Within DFT-PBE, SrGaSiH (#156) is found to have a V/N of 19 Å3/atom. Experiment gives SrGaSiH (P3m1) a volume of 19.00 Å³/atom (diffraction).
Within PET-OMAD-S (machine-learned potential), InScN2 (P-4m2) is found to have a ΔH_f of -0.9 eV atom⁻¹.
SrNa (#221) was studied in DFT-r2SCAN, where its electron-phonon coupling constant λ equals 0.126 and its electron mean free path at 300 K equals 33.38 nm.
Within DFT-r2SCAN, AgCuAl2 (Fm-3m) is found to have a lowest zone-centre optic mode frequency (negative when imaginary) of 99.68 cm^-1.
Within PET-MAD-S 1.6 (machine-learned potential), NbMo (#67) is found to have a ΔH_f of 0.0 eV atom⁻¹.
Within DFT-HSE06, Si is found to have a calculated minimum direct energy gap of 3.320 eV. Experimentally, it has a smallest direct gap of 3.4 eV (298 K, at Γ).
Ag2ZnGe (#216) was studied in DFT-PBEsol, where its ρ equals 8.812 g/cm^3, its average nearest-neighbor distance equals 2.787 Å, its cell parameter a equals 6.436 Å and its mean distance d_avg of the 8 nearest atoms from the Ag site equals 2.787 Å.
dolomite CaMgC2O6 (R-3) (-3% biaxial strain in the (0001) plane, other dimensions held) was studied in HSE06@PBE, where its calculated minimum direct energy gap equals 7.717 eV.